formula, symmetry, system, theory, result, measured
SmPt3B, No. 99, (112) surface plane, DFT-r2SCAN, surface energy σ 1.53 J/m², -
ordered CdTe0.5Se0.5, No. 122, -, DFT-HSE06, calculated electronic band gap 1.47 eV, -
Mg3Mn4Si4, No. 71, elements: metals, DFT-r2SCAN, minimum swap energy ΔE_swap over pairs of unlike atoms 0.67 eV, -
HfTa3N6, P21/m, neutral N vacancy, DFT-r2SCAN, ΔM_tot per vacancy 0.00 μ_B, -
CdZn2S3, No. 20, (011) surface plane, DFT-r2SCAN, surface energy σ 0.51 J/m², -
Ta4GeB, P4/nbm, (112) surface, DFT-r2SCAN, workfunction 3.98 eV, -
BiSiTe3, No. 148, -, HSE06+D3, magnetic moment 0.00 μB/atom, -
magnesium carbodiimide, No. 166, -, an optimally tuned hybrid, calculated electronic band gap 6.55 eV, -
KInTe2, No. 140, -, r²SCAN+rVV10, atomic volume 33.9 Å³ per atom, "volume 33.78 Å³/atom (296 K, diffraction)"
ZnIn2GeN4, No. 121, -, an optimally tuned hybrid (PBE-based), optimally tuned α_SR 18.9 %; mean-square spread of the Wannier orbital chosen for optimal tuning 2.14 Å², -
Fe4Co3, No. 166, -, DFT-r2SCAN, modulus of elasticity in shear 107 GPa; tensile modulus 273 GPa, -
Mg5Se4S, Cmc21, -, DFT-HSE06, atomic volume 25.6 Å³ per atom, -
RhAsSe, P213, -, DD-r²SCANH with spin-orbit coupling, calculated electronic band gap 1.34 eV, -
KLuGe2O6, C2/c, -, DFT-r2SCAN, mass per unit volume 5.41 g/cm^3; formation energy ΔE_cp relative to the most competing phases -7 meV per atom; cohesive energy of the solid 5.44 eV per atom, -
Ti3Ni4Si4, No. 71, -, DFT-r2SCAN, mass per unit volume 5.79 g/cm^3; formation energy ΔE_cp relative to the most competing phases 3 meV per atom; cohesive energy of the solid 5.46 eV per atom; density of states at the Fermi level 0.17 per eV per atom, -
ordered inverse spinel manganese orthotitanate, -, (110) surface plane, r²SCAN+U, surface energy σ 1.03 J/m², -
B82-Zr2Al, No. 194, (10-13) surface plane, DFT-r2SCAN, surface energy σ 1.94 J/m², -
T′-lanthanum copper oxide, No. 139, -, DFT-r2SCAN, mass per unit volume 6.64 g/cm^3; formation energy ΔE_cp relative to the most competing phases -6 meV per atom; density of states at the Fermi level 0.11 per eV per atom, "La2CuO4 (Cmce): density 7.03 g/cm³ (single crystal, annealed in N2)"
YInSe2, No. 166, -, DFT-HSE06, calculated electronic band gap 1.19 eV, -
Ti2GaC MAX phase, -, beryllium dissolved at low concentration, DFT-r2SCAN, enthalpy of solution of Be substituting for C 2.55 eV; solution energy of Be on the C site at saturation 2.74 eV; volume change per Be atom substituting for C 6.2 Å^3, -
Ba2BiTaO6, No. 12, -, "the study of doping limits (r²SCAN, against HSE06's band edges)", E_F − E_V at the p-type doping limit 0.54 eV, -
ordered CdTe0.8S0.2, No. 44, -, r²SCAN+rVV10, atomic volume 32.4 Å³ per atom, -
pyrochlore dysprosium stannate, -, -, DFT-r2SCAN, ΔH_f -2.86 eV per atom, "formation enthalpy -3072 kJ/mol, or -2.894 eV/atom (drop solution calorimetry with the oxides' enthalpies)"
ZnAlBiTe, No. 160, -, DFT-HSE06, calculated electronic band gap 1.03 eV, -